DFT results

KAuSe2 (P4/mbm, No. 127), -1% biaxial strain parallel to (100) by PBEsol → energy relative to the unstrained structure 1.072 meV atom⁻¹, average in-plane stress (tensile positive) -0.640 GPa
MgGaAlO4 (R3m, No. 160), in the unit cell of MgInAlO4 by HSE06 → calculated minimum direct band gap 3.923 eV
3R-NbS2, [11-20]–[0001] shear strain: +3% by HSE12s → calculated bandgap energy 0.00 eV; vs observed: unstrained NbS2 (P63/mmc): band gap = 0 eV (a metal, no gap)
chalcopyrite ZnSiAs2 (I-42d, No. 122) by r2SCAN → calculated minimum direct band gap 1.428 eV; vs observed: smallest direct gap = 2.13 eV (chalcopyrite, 298 K)
Mn2FeC6As6 (P-31m, No. 162) by HISS → calculated bandgap energy 0.80 eV
RbBiTe2 (R-3m, No. 166) by PBEsol → bulk modulus K 27 GPa
MoRu2Ni (P-6m2, No. 187) by SevenNet-l3i5 (machine-learned potential) → lowest ω_opt(Γ) (< 0 if imaginary) 55.32 cm⁻¹
Zn2SnSiAs4 (I-42m, No. 121), -0.8% biaxial strain parallel to (001) by PBEsol → energy relative to the unstrained structure 0.933 meV atom⁻¹, average in-plane stress (tensile positive) -0.827 GPa
HfZrTi2Ni4Ge4 (Pm, No. 6) by PET-OMat-S (machine-learned potential) → Voigt–Reuss–Hill shear modulus 79.50 GPa, aggregate Young's modulus Y (VRH) 199.8 GPa, maximum zone-centre vibrational frequency of the computational cell 279.5 cm⁻¹, mixing enthalpy with respect to R3m HfTiNi2Ge2 and R3m ZrTiNi2Ge2 0.226 meV atom⁻¹, Hill-averaged Poisson ratio 0.256, polycrystalline longitudinal elastic wave velocity v_l 5.609 km s⁻¹
CuAu (P6/mmm, No. 191) by PET-OMat-S (machine-learned potential) (remark: without LO-TO splitting) → highest Γ-point phonon frequency 228 cm⁻¹
RuAl2 (I4/mmm, No. 139) by r2SCAN → Voigt–Reuss–Hill shear modulus 137.1 GPa, aggregate Young's modulus Y (VRH) 329.9 GPa, C11 326.1 GPa, C12 116.5 GPa, C13 119.6 GPa, C33 302.2 GPa
MgZn2S2Se (I-4m2) by PET-MAD-S 1.6 (machine-learned potential) → bulk modulus K 65 GPa
Zr3WIn2C2 (P3m1, No. 156) by PBEsol → C33 256.1 GPa, C44 94.63 GPa, Hill-averaged Poisson ratio 0.236, polycrystalline longitudinal elastic wave velocity v_l 5.570 km s⁻¹, speed of sound (shear waves, polycrystal) 3.272 km s⁻¹, Debye temperature Θ_D from the average sound velocity 421.5 K
BaCuGaSn2 (I4mm, No. 107), in the unit cell of BaPtGaSn2 by HSE06 → calculated bandgap energy 0.00 eV
SrSeF6 (C2/m) by SG4 (remark: doubtful) → harmonic average of the effective mass of holes over crystal directions 1.415 mₑ
Nb, ε_[001] = -0.75%, uniaxial by PBEsol+DMFT → maximum long-time d-shell magnetic moment in the paramagnetic phase 0.138 μB, max. instantaneous d moment 1.744 μB, effective mass enhancement 1.123